| Formula | Symmetry | Functional | Result | experiment |
|---|---|---|---|---|
| Ge2SiO6 | No. 162 | r²SCAN, of the electrons alone, at long wavelengths | RI 1.971; birefringence Δn 0.077 | - |
| cubic K2SiF6 | Fm-3m | r²SCAN | V/N 14.4 Å^3/atom | volume = 14.47 Å³/atom (diffraction) |